First-principles data

K4CuIn5Se10 (P-1)
functional: r2SCAN+rVV10
B$_0$: 23 GPa

Ba7 Cd2 Hf4 O21 Zn4 (C2/m)
functional: DFT-r2SCAN
B$_0$: 131 GPa

Li2 N1 O15 Sb8 Sc1 Zr1 (C2)
functional: r2SCAN+rVV10
B$_0$: 55 GPa

barium tellurite (P4$_1$)
functional: DFT-r2SCAN
B$_0$: 29 GPa

Ir1 La6 O12 (R$\bar{3}$)
functional: DFT-r2SCAN
B$_0$: 130 GPa

As2 Cd1 Mg1 Zn1 (I4$_1$/acd)
functional: DFT-r2SCAN
B$_0$: 58 GPa

Ta7WGe8As8 (P4mm)
functional: DFT-r2SCAN
B$_0$: 160 GPa

ordered GeSe$_{0.75}$S$_{0.25}$ (R3m)
functional: r2SCAN+rVV10
B$_0$: 33 GPa

ordered Sb$_2$Se$_{2.5}$S$_{0.5}$ (R3m)
functional: r2SCAN+rVV10
B$_0$: 36 GPa

Co2 La3 Nb1 O9 (P2$_1$/c)
functional: r2SCAN+U
B$_0$: 149 GPa

Ca1 O3 V1 (P$\bar{1}$)
functional: r2SCAN+U
B$_0$: 136 GPa

Cl4 Ga2 O1 (P$\bar{1}$)
functional: r2SCAN+rVV10
B$_0$: 13 GPa

As4 In1 Y3 (Pm$\bar{3}$m)
functional: DFT-r2SCAN
B$_0$: 78 GPa

In1 Sb2 Se4 Te2 Tl3 (C2/m)
functional: DFT-r2SCAN
B$_0$: 34 GPa

nickel chlorate (P2$_1$)
functional: r2SCAN+U
B$_0$: 23 GPa

Al2 Be1 S4 (Fd$\bar{3}$m)
functional: DFT-r2SCAN
B$_0$: 99 GPa

Al1 F1 N4 O1 Si2 W1 (R3m)
functional: DFT-r2SCAN
B$_0$: 92 GPa

nickel(III) oxide (R$\bar{3}$)
functional: r2SCAN+U
B$_0$: 214 GPa

BaAgO2 (P4/mmm)
functional: DFT-r2SCAN
B$_0$: 96 GPa

Mg8 Ni3 O12 (P3$_1$12)
functional: r2SCAN+U
B$_0$: 157 GPa

half-Heusler FeTiTe
functional: DFT-r2SCAN
B$_0$: 157 GPa

Zr2CI2 (P3m1)
functional: r2SCAN+D4
B$_0$: 47 GPa

Ba3 S5 Zr1 (P4/mmm)
functional: r2SCAN+rVV10
B$_0$: 57 GPa

Ag1 Te2 Y1 (P3m1)
functional: r2SCAN+rVV10
B$_0$: 49 GPa

mullite-type Bi$_2$Al$_4$O$_9$
functional: r2SCAN+rVV10
B$_0$: 127 GPa
observed: bulk modulus 122 GPa (synchrotron powder XRD in diamond anvil cell)

zirconium nitride (P6$_3$/mmc)
functional: DFT-r2SCAN
B$_0$: 259 GPa
observed: ZrN (Fm-3m): bulk modulus 248 GPa

F3 K1 O1 Te1 (P2$_1$)
functional: DFT-r2SCAN
B$_0$: 17 GPa

TiV2Cl6 (P-31m)
functional: r2SCAN+U+rVV10
B$_0$: 24 GPa

B2 La3 N3 Ni2 (I4/mmm)
functional: DFT-r2SCAN
B$_0$: 153 GPa

Cu2 Mg1 O4 (I4$_1$/amd)
functional: r2SCAN+U
B$_0$: 84 GPa

Al2 C1 Ga1 (P3m1)
functional: DFT-PBEsol
B$_0$: 112 GPa

Cu1 S4 Sn2 (Fd$\bar{3}$m)
functional: r2SCAN+rVV10
B$_0$: 78 GPa